Pt2Mo-type MoNi$_{2}$ was studied in PBEsol, where its heat of formation equals -0.1 eV/atom.
Within PBE, a (110) thin film of Fe$_{3}$Ga (about 8 Å thick, with ruthenium in place of the outermost iron) is found to have a net magnetic moment μ of 0.9 μB per atom.
Within PBE, rhombohedral TiCo$_{5}$ [R32] (remark: doubtful) is found to have a heat of formation of -0.1 eV/atom.
Within PBEsol, In2AlP2As [P3m1] is found to have a calculated width of the largest electronic gap close to E$_{F}$ of 0.390 eV and a calculated ε(lowest unoccupied) − ε(highest occupied) of 0.390 eV.
When bulk AlCu (C2/m) is measured, the band gap is 0 eV (metallic, no gap). The (001) surface of AlCu [Pmmn] (10.3 Å film) was studied in PBE+D3(BJ), where its calculated band gap E$_{g}$ equals 0.0 eV.
In the lab, CdS (F-43m) shows a formation enthalpy of -147.6 kJ/mol (powder, 298 K, oxide melt drop solution calorimetry). Within PBE, cubic cadmium sulfide [F-43m] is found to have a heat of formation of -0.7 eV/atom.
Within PBE, covellite CuS [P63/mmc] is found to have a DOS within ~0.4 eV of E$_{F}$ of 0.333 states/eV per atom.
the hexagonal LiC$_{6}$(10-10) surface [P6/mmm] (slab thickness = 11.2 Å) was studied in PBE+D3, where its DOS within ~0.2 eV of E$_{F}$ equals 0.281 states/eV per atom.